ordered TiMn2Sn0.5Ge0.5 [P4/mmm, no. 123]; PBEsol; calculated band gap 0.0 eV
BiInSe2 [C2/m, no. 12]; r2SCAN+rVV10; calculated band gap 0.0 eV
SiTe2 [P-3m1, no. 164]; HSE06; calculated band gap 0.0 eV
MgPtSn2 [R-3m, no. 166]; r²SCAN; calculated band gap 0.0 eV
Hf2SnO6 [Pbcn, no. 60]; r2SCAN+rVV10; calculated band gap 4.6 eV
LiI [P63/mmc, no. 194]; HSE06; calculated band gap 5.2 eV; vs experimental value: LiI (rock salt, Fm-3m): band gap = 6.1 eV (mostly low-temperature values)
Ag2IrGa [P4mm, no. 99]; r²SCAN; calculated band gap 0.0 eV
Mn4Pt2Si [Pmmm, no. 47]; r²SCAN; calculated band gap 0.0 eV
HgF2 [Cmce, no. 64]; HSE06; calculated band gap 2.8 eV
Sr2LaGaS5 [Pna21, no. 33]; r²SCAN; calculated band gap 2.8 eV
MgAl2Se4 [R-3m, no. 166]; DD-RSH-CAM with spin-orbit coupling; calculated band gap 2.5 eV
Ni2SiO5 [C2/m, no. 12]; r2SCAN+U; calculated band gap 0.6 eV
Ca3TbAlTi3O12 [Pc]; B3LYP (remark: 4f levels left out); calculated band gap 4.6 eV
Fe2Al9 [P21/c, no. 14]; r²SCAN; calculated band gap 0.0 eV
Sr2CdO3 [P-3m1, no. 164]; HSE06; calculated band gap 3.7 eV
ThVO4 [I41/amd, no. 141]; r2SCANh; calculated band gap 1.7 eV
PtAu2CrO6 [P21/c, no. 14]; r2SCAN+U; calculated band gap 0.0 eV
Mn12As3PTe6 [Cm, no. 8]; HSE06; calculated band gap 1.6 eV
BaGa2O4 [Imm2]; r²SCAN; calculated band gap 3.8 eV
Cu2SiSeS2 [Imm2, no. 44]; HSE06; calculated band gap 1.3 eV
Cu3Ti-type Cu3Sn; r²SCAN; calculated band gap 0.0 eV; vs experimental value: Cu3Sn (Cmcm): band gap = 0 eV (metallic, no gap)
K2Fe2TiO6 [C2221, no. 20]; HSE06; calculated band gap 4.5 eV
AgGeSb2 [Pm, no. 6], treated as non-magnetic; r2SCAN+rVV10; calculated band gap 0.0 eV
Y2Hf2O7 pyrochlore; HSE06; calculated band gap 4.8 eV
KVO3 [Pbcm, no. 57]; HSE06; calculated band gap 4.6 eV; vs experimental value: band gap = 3.1 eV (powder, 295 K, diffuse reflectance)
BaZnO [Cmcm]; r²SCAN; calculated band gap 0.0 eV
Th3Ir2Ga2 [Immm, no. 71]; r2SCANh; calculated band gap 0.0 eV
Pd3SnO5 [Pmmm, no. 47]; r2SCAN+rVV10; calculated band gap 0.0 eV
Ba3LaCuAs4 [Pc, no. 7]; r²SCAN; calculated band gap 0.2 eV
Co2Al2S5 [P3m1, no. 156]; r2SCAN+rVV10; calculated band gap 0.0 eV
Zn3TeO6 [C2]; r²SCAN; calculated band gap 1.9 eV
Mn2NiSb [Pmn21]; r²SCAN; calculated band gap 0.0 eV